Computed values

NbScAs2 in #187 | SevenNet-0+D3(BJ) (machine-learned potential) | isotropic shear modulus μ (Hill approximation): 31.70 GPa | VRH Young's modulus: 87.07 GPa | single-crystal elastic constant C11: 132.8 GPa | single-crystal elastic constant C12: 95.65 GPa | single-crystal elastic constant C13: 107.5 GPa | single-crystal elastic constant C33: 157.4 GPa
titanium(IV) oxide (TiO2) in #227 | GGA-PBEsol | isotropic shear modulus μ (Hill approximation): 17.44 GPa | VRH Young's modulus: 49.34 GPa [measured: TiO2 (rutile, P42/mnm): shear modulus = 108.1 GPa, Young's modulus = 293 GPa (isotropic average)]
Be2LiGe2 in #129 | PET-MAD-S 1.6 (machine-learned potential) | isotropic shear modulus μ (Hill approximation): 35.44 GPa | VRH Young's modulus: 91.19 GPa | single-crystal elastic constant C11: 118.8 GPa | single-crystal elastic constant C12: 52.97 GPa | single-crystal elastic constant C13: 34.01 GPa | single-crystal elastic constant C33: 163.7 GPa
HfSnS4 in Pc | SevenNet-l3i5 (machine-learned potential) | isotropic shear modulus μ (Hill approximation): 25.24 GPa | VRH Young's modulus: 66.00 GPa | ν (Hill average): 0.307 | polycrystalline longitudinal elastic wave velocity v_l: 4.009 km s⁻¹ | polycrystalline shear wave velocity: 2.115 km s⁻¹ | Debye temperature from elastic constants: 255.7 K
cubic trilithium antimonide | r²SCAN | isotropic shear modulus μ (Hill approximation): 27.97 GPa | VRH Young's modulus: 65.78 GPa | single-crystal elastic constant C11: 48.89 GPa | single-crystal elastic constant C12: 26.31 GPa | single-crystal elastic constant C44: 50.48 GPa
Hf2SiN4 in #227 | r²SCAN | isotropic shear modulus μ (Hill approximation): 162.2 GPa | VRH Young's modulus: 401.9 GPa | single-crystal elastic constant C11: 467.1 GPa | single-crystal elastic constant C12: 151.5 GPa | single-crystal elastic constant C44: 165.2 GPa | ν (Hill average): 0.239
ZrMoN2 in R-3m | PET-OMat-S (machine-learned potential) | isotropic shear modulus μ (Hill approximation): 74.40 GPa | VRH Young's modulus: 205.4 GPa | single-crystal elastic constant C11: 401.6 GPa | single-crystal elastic constant C12: 288.5 GPa | single-crystal elastic constant C13: 187.2 GPa | single-crystal elastic constant C33: 456.2 GPa
ZnCd3Se4 in #8 | Stillinger-Weber (force field) | isotropic shear modulus μ (Hill approximation): 31.13 GPa | VRH Young's modulus: 79.00 GPa | ν (Hill average): 0.269 | polycrystalline longitudinal elastic wave velocity v_l: 4.173 km s⁻¹ | polycrystalline shear wave velocity: 2.346 km s⁻¹ | Debye temperature from elastic constants: 261.1 K
zinc-blende ZnS | MACE-MPA-0 (machine-learned potential) | isotropic shear modulus μ (Hill approximation): 31.00 GPa | VRH Young's modulus: 81.17 GPa | single-crystal elastic constant C11: 93.15 GPa | single-crystal elastic constant C12: 59.76 GPa | single-crystal elastic constant C44: 46.87 GPa | ν (Hill average): 0.309 [measured: shear modulus = 33 GPa (cubic, polycrystal, 293 K), Young's modulus = 75 GPa (zincblende), C11 = 98.1 GPa (zinc blende), C12 = 65 GPa (sphalerite, single crystal, 298 K), C44 = 44.83 GPa (cubic, single crystal, 300 K, ultrasonic), Poisson's ratio = 0.28 (Cleartran grade)]
Mg2PdPt in #12 | PET-OMAD-S (machine-learned potential) | isotropic shear modulus μ (Hill approximation): 37.98 GPa | VRH Young's modulus: 102.5 GPa | ν (Hill average): 0.350 | polycrystalline longitudinal elastic wave velocity v_l: 4.244 km s⁻¹ | polycrystalline shear wave velocity: 2.039 km s⁻¹ | Debye temperature from elastic constants: 271.4 K
zinc-blende InSb in F-43m | GGA-PBE | isotropic shear modulus μ (Hill approximation): 19.22 GPa | VRH Young's modulus: 49.09 GPa | single-crystal elastic constant C11: 53.81 GPa | single-crystal elastic constant C12: 28.15 GPa | single-crystal elastic constant C44: 25.20 GPa | ν (Hill average): 0.277 [measured: shear modulus = 24.2 GPa (zincblende, isotropic polycrystal average), Young's modulus = 61.9 GPa (zincblende, isotropic polycrystal average), C11 = 64.72 GPa (single crystal, 300 K), C12 = 36.7 GPa (zincblende, 298 K), C44 = 30.2 GPa (cubic, single crystal, 298 K), Poisson's ratio = 0.27 (sphalerite)]
Ti2SiGeO8 in #44 | SevenNet-0+D3(BJ) (machine-learned potential) | isotropic shear modulus μ (Hill approximation): 115.1 GPa | VRH Young's modulus: 297.3 GPa | ν (Hill average): 0.291 | polycrystalline longitudinal elastic wave velocity v_l: 9.141 km s⁻¹ | polycrystalline shear wave velocity: 4.960 km s⁻¹ | Debye temperature from elastic constants: 775.4 K
CaSrNCl in #160 | PET-OMAD-S (machine-learned potential) | isotropic shear modulus μ (Hill approximation): 35.04 GPa | VRH Young's modulus: 86.77 GPa | single-crystal elastic constant C11: 108.2 GPa | single-crystal elastic constant C12: 31.51 GPa | single-crystal elastic constant C13: 30.47 GPa | single-crystal elastic constant C33: 96.51 GPa
Ni4PtPdMn2 in #25 | PET-OMat-S (machine-learned potential) | isotropic shear modulus μ (Hill approximation): 81.00 GPa | VRH Young's modulus: 207.8 GPa | ν (Hill average): 0.282 | polycrystalline longitudinal elastic wave velocity v_l: 5.008 km s⁻¹ | polycrystalline shear wave velocity: 2.757 km s⁻¹ | Debye temperature from elastic constants: 393.3 K
Hg2SeTe in #156 | Stillinger-Weber (force field) | isotropic shear modulus μ (Hill approximation): 16.06 GPa | VRH Young's modulus: 43.20 GPa | single-crystal elastic constant C11: 68.78 GPa | single-crystal elastic constant C12: 36.82 GPa | single-crystal elastic constant C13: 33.33 GPa | single-crystal elastic constant C33: 72.72 GPa
zinc-blende aluminium antimonide, keeping the GaSb lattice | DFT-LDA | isotropic shear modulus μ (Hill approximation): 32.51 GPa | VRH Young's modulus: 83.02 GPa | single-crystal elastic constant C11: 92.07 GPa | single-crystal elastic constant C12: 46.91 GPa | single-crystal elastic constant C44: 41.51 GPa [measured: unstrained AlSb (F-43m): shear modulus = 33 GPa (polycrystal, 298 K), C12 = 44.2 GPa (single crystal, 298 K, adiabatic); unstrained AlSb (cubic ZnS structure, F-43m): C11 = 89.4 GPa, C44 = 41.6 GPa; unstrained AlSb (zincblende, F-43m): Young's modulus = 79.4 GPa (isotropic polycrystal average)]
Ga3InN3As in #156 | PET-OMat-S (machine-learned potential) | isotropic shear modulus μ (Hill approximation): 52.57 GPa | VRH Young's modulus: 135.6 GPa | single-crystal elastic constant C11: 169.4 GPa | single-crystal elastic constant C12: 72.60 GPa | single-crystal elastic constant C13: 66.75 GPa | single-crystal elastic constant C33: 218.0 GPa
AlGaAsSb in #160 | DFT-LDA | isotropic shear modulus μ (Hill approximation): 35.82 GPa | VRH Young's modulus: 90.03 GPa | single-crystal elastic constant C11: 112.6 GPa | single-crystal elastic constant C12: 37.44 GPa | single-crystal elastic constant C13: 32.03 GPa | single-crystal elastic constant C33: 127.7 GPa
vacancy-ordered double perovskite dicesium tin hexaiodide | GGA-PBEsol | isotropic shear modulus μ (Hill approximation): 5.36 GPa | VRH Young's modulus: 13.91 GPa | single-crystal elastic constant C11: 15.50 GPa | single-crystal elastic constant C12: 9.31 GPa | single-crystal elastic constant C44: 7.75 GPa | ν (Hill average): 0.296
Ti2WMoO8 in #8 | PET-MAD-S 1.6 (machine-learned potential) | isotropic shear modulus μ (Hill approximation): 66.60 GPa | VRH Young's modulus: 176.7 GPa | ν (Hill average): 0.327 | polycrystalline longitudinal elastic wave velocity v_l: 6.732 km s⁻¹ | polycrystalline shear wave velocity: 3.416 km s⁻¹ | Debye temperature from elastic constants: 495.1 K
AlGa2InO6 in #146 | MACE-MPA-0 (machine-learned potential) | isotropic shear modulus μ (Hill approximation): 83.65 GPa | VRH Young's modulus: 217.8 GPa | single-crystal elastic constant C11: 335.5 GPa | single-crystal elastic constant C12: 155.0 GPa | single-crystal elastic constant C13: 103.8 GPa | single-crystal elastic constant C33: 275.9 GPa
wurtzite mercury(II) telluride | GGA-PBE (remark: doubtful) | isotropic shear modulus μ (Hill approximation): 12.47 GPa | VRH Young's modulus: 33.33 GPa | single-crystal elastic constant C11: 51.84 GPa | single-crystal elastic constant C12: 28.45 GPa | single-crystal elastic constant C13: 20.52 GPa | single-crystal elastic constant C33: 61.92 GPa [measured: HgTe (F-43m): shear modulus = 14.7 GPa, Young's modulus = 39.4 GPa (290 K, Hill average from single-crystal stiffnesses)]
anatase-type zirconium(IV) oxide | SevenNet-l3i5 (machine-learned potential) | isotropic shear modulus μ (Hill approximation): 36.77 GPa | VRH Young's modulus: 103.1 GPa | energy relative to the P21/c phase: 14.88 meV atom⁻¹ | ν (Hill average): 0.402 | polycrystalline longitudinal elastic wave velocity v_l: 6.984 km s⁻¹ | polycrystalline shear wave velocity: 2.831 km s⁻¹ [measured: ZrO2 (baddeleyite, P21/c): shear modulus = 97 GPa; ZrO2 (phase not stated): Young's modulus = 200 GPa (structural ceramic), Poisson's ratio = 0.3 (ceramic), longitudinal speed of sound = 7020 m/s (ceramic, sample density 5.70 g/cm3), transverse speed of sound = 3660 m/s (ceramic, sample density 5.70 g/cm3)]
AlIn3N4 in #6 | r2SCAN+SOC | isotropic shear modulus μ (Hill approximation): 68.67 GPa | VRH Young's modulus: 179.4 GPa | ν (Hill average): 0.306 | empirically estimated Vickers hardness: 10.37 GPa | polycrystalline longitudinal elastic wave velocity v_l: 6.262 km s⁻¹